Simulation summary

formula  symmetry  system  method  remark  result  experiment
BeZnSeTe  Pmm2  -  PBE+D3(BJ)  -  cell parameter a 3.932 Å; cell length b 3.959 Å; c-axis length 5.720 Å; density ρ 5.241 g/cm3; avg. NN distance rNN 2.467 Å; shortest bond length from Se to its first coordination sphere 2.430 Å  -
CsPbCl₃  R3m  biaxially strained by +1% in the (0001) plane  SevenNet-l3i5 (machine-learned potential)  doubtful  cell volume per atom 38.1 Å³/atom  unstrained CsPbCl3 (Pm-3m): volume = 35.22 Å³/atom (diffraction)
HfZrTi₂O₈  C2/m  biaxially strained by -1% in the (100) plane  SevenNet-0+D3(BJ) (machine-learned potential)  -  E(ε) − E(0) 1.837 meV per atom; direction-averaged in-plane stress σip (positive for tension) -2.506 GPa  -
WS₂  -  two-dimensional (2D) nanosheet, biaxial strain ε∥ = +1.5%  HSE06  -  ionization energy 6.13 eV  -